First-principles data

compound & symmetry & system & functional & result & measured \\
\hline
LuRhBi & P$\bar{6}$2m, No. 189 & - & r²SCAN & mass density 12.58 g/cm³; energy above the lowest-energy combination of other phases -25 meV atom⁻¹; E$_{coh}$ 4.77 eV per atom; density of states at the Fermi level 0.51 per eV per atom & - \\
TlPb2Br5 & I4/mcm & - & r2SCAN+rVV10 & formation energy -1.05 eV per atom & - \\
LiClO$_{4}$ & P2$_{1}$/m, No. 11 & - & r2SCAN+rVV10 & magnetization M 0.00 Bohr magnetons per atom & - \\
LiPdBe & P4/nmm, No. 129 & - & r²SCAN & shear modulus G 30 GPa; tensile modulus 75 GPa & - \\
KAl(SO$_{4}$)$_{2}$ & C2/m, No. 12 & - & HSE & formation energy -1.98 eV per atom & - \\
CeGd$_{2}$Pt$_{2}$ & R$\bar{3}$, No. 148 & - & r²SCAN & magnetization M 3.32 Bohr magnetons per atom & - \\
Nb5PtAuBe & Fmmm & - & GGA-PBE & formation energy -0.21 eV per atom & - \\
AsF3 & Pnma & - & PBE+D3 & formation energy -2.12 eV per atom & - \\
CoBO$_{3}$ & R$\bar{3}$c, No. 167 & - & r²SCAN & bulk elastic modulus 243 GPa & - \\
paratellurite (TeO$_{2}$) & - & - & r2SCAN+U & theoretical band gap 3.43 eV & optical gap = 3.69 eV (from a Tauc plot for an indirect gap, at room temperature, by diffuse reflectance, on a powder) \\
KCaLaH$_{6}$ & P$\bar{6}$, No. 174 & - & r²SCAN & magnetization M 0.00 Bohr magnetons per atom & - \\
β-Cd(OH)$_{2}$ & - & start: HSE06 & G₀W₀@HSE06 & lowest direct HSE06+G0W0 bandgap 5.16 eV; minimum direct gap minus fundamental gap (G0W0 on HSE06) 0.44 eV & - \\